Calculated properties

crystal	space group	case	measured	method	remark	V/N [Å3/atom]
orthorhombic Sn5Ge11	Pmm2, #25	(010)-plane biaxial strain: +1.5%	-	DFT (PBEsol)	-	26.9
CaIn2AsP	P63mc	-	-	DFT (PBE)	-	26.3
IrCo2	P-3m1	+1.2% uniaxial strain along [0001]	-	DFT (LDA)	not the ground state	11.6
orthorhombic WMoO6	Imma, #74	pressurized to 2 GPa	-	optB88-vdW	-	14.0
orthorhombic V2HfTa2C5	Immm, #71	(010)-plane biaxial strain: +0.8%	-	DFT (r2SCAN)	-	10.7
tetragonal Sr2InTaO6	P4/mmm, #123	-	Sr2InTaO6 (C2/m): volume = 13.61 Å³/atom (diffraction)	DFT (PBEsol)	-	13.7
In5Sb4As	R3m	+1.5% uniaxial strain along [0001]	-	DFT (PBEsol)	-	33.6
tetragonal Zn4SSe2Te	I-4, #82	+0.75% strain applied along the [100] axis	-	Stillinger-Weber (force field)	-	23.6
trigonal W2SSe3	P-3m1, #164	P-3m1 site ordering, fraction of unlike pairs = 20%	-	SevenNet-l3i5+D3(BJ) (machine-learned potential)	-	19.3
monoclinic HfWTi2O8	Cm, #8	-	-	DFT (r2SCAN)	-	12.8
Ru2FeNiSi8	R3m	-	-	DFT (r2SCAN)	-	13.8
rhombohedral Sn5SSe4	R-3m, #166	-	-	DFT (PBEsol)	-	25.8
4H-Ge	-	-	Ge (Fd-3m): volume = 22.64 Å³/atom (298 K, diffraction)	GFN1-xTB (tight binding)	-	24.4
BiSbSeTe2	R3m	+3.6% biaxial strain in the (0001) plane	-	PBE+D3(BJ)	-	31.6
tetragonal NbNi9In2	P4/mmm, #123	-	-	PET-OMat-S (machine-learned potential)	-	12.8
CsCl-type NbRu	-	-	volume = 16.14 Å³/atom (diffraction)	DFT (LDA)	-	15.3
rhombohedral Hf3Sn3N8	R-3m, #166	(11-20)-plane biaxial strain: +1%	-	DFT (PBEsol)	-	13.3
monoclinic Sr2CoAl3O8	P21, #4	-	-	PBE+U	-	14.5
orthorhombic FeCo3	Cmmm, #65	+1.5% strain applied along the [001] axis	-	BLYP	-	11.7
B2 RuAl	Pm-3m	+1% biaxial strain in the (111) plane	unstrained RuAl (Pm-3m): volume = 13.39 Å³/atom (diffraction)	DFT (PBE)	-	13.7
orthorhombic NiCu3Al4	Pmmm, #47	+3.6% strain applied along the [100] axis	-	DFT (PBEsol)	-	12.6
orthorhombic Bi2RuAlO6	Pmm2, #25	-	-	PET-OMat-S (machine-learned potential)	-	12.2
trigonal Hg3S2Se	P3m1, #156	-	-	Stillinger-Weber (force field)	-	26.1
HgZnS2	Cm	+3% uniaxial strain along [010]	-	DFT (r2SCAN)	-	22.9
chalcopyrite ZnSnAs2	I-42d	-	volume = 25.04 Å³/atom (diffraction)	DFT (r2SCAN)	-	25.2
rhombohedral AgBiSeTe	R3m, #160	-	-	MACE-MPA-0 (machine-learned potential)	-	34.1
orthorhombic MnCoPt2Ni4	Pmm2, #25	-	-	PET-OMat-S (machine-learned potential)	-	12.4
BaSiO3	Amm2	-	-	rigid-ion Morse (force field)	-	13.4
cubic AuCu	Pm-3m, #221	-	AuCu (P4/mmm): volume = 14.39 Å³/atom (diffraction)	PET-OMAD-S (machine-learned potential)	-	14.1
rock salt AgCl	Fm-3m, #225	-	volume = 21.33 Å³/atom (diffraction)	DFT (PBEsol)	-	20.2
Co6HfZr2Si6	C2/m	+2% biaxial strain in the (100) plane	-	DFT (PBE)	-	13.8
trigonal MgZn4O5	P3m1, #156	(0001)-plane biaxial strain: +1%	-	DFT (PBEsol)	-	12.0